First-principles data

GGA-PBEsol predicts that PdCoSi4 [P4/mmm] has a unit-cell parameter a of 3.790 Å and a lattice parameter c of 5.836 Å. GGA-PBE predicts that TiGeSi2N4O2 [P1] has an aggregate shear-wave velocity VS of 4.279 km/s and a θD from elastic constants of 590.4 K. GGA-PBEsol gives the (10-11) surface plane of rhombohedral Ba2P [R-3m] (11.7 Å thick film) a surface energy per unit area of 0.39 J m⁻². PET-OMat-S (machine-learned potential) predicts that ZrTiSi2 [Pmn21] has a G_Hill of 87.76 GPa and a Hill-averaged Young's modulus of 217.8 GPa. LDA gives neutral palladium on the mercury site (Pd_{Hg}) in cubic Pd2SbHg [Fm-3m] (32-atom simulation cell) (remark: doubtful) an average DOS within approximately ±0.4 eV of the Fermi level of 0.372 states/eV per atom. GGA-PBE predicts that the (111) surface plane of antifluorite Li2O (5.3 Å thick film) has a surface energy per unit area of 0.53 J m⁻². revPBE gives trigonal SnSi2Ge3 [P3m1] (remark: doubtful: it includes the strain energy of another functional's geometry) an E_form of 0.11 eV atom⁻¹. PET-OMat-S (machine-learned potential) predicts that Heusler FeCo2Ge [Fm-3m] has an E_form of -0.17 eV atom⁻¹. When FeCo2Ge (Fm-3m) is measured, the formation enthalpy is -46.39 kJ/mol (powder, 298 K, high-temperature direct synthesis calorimetry).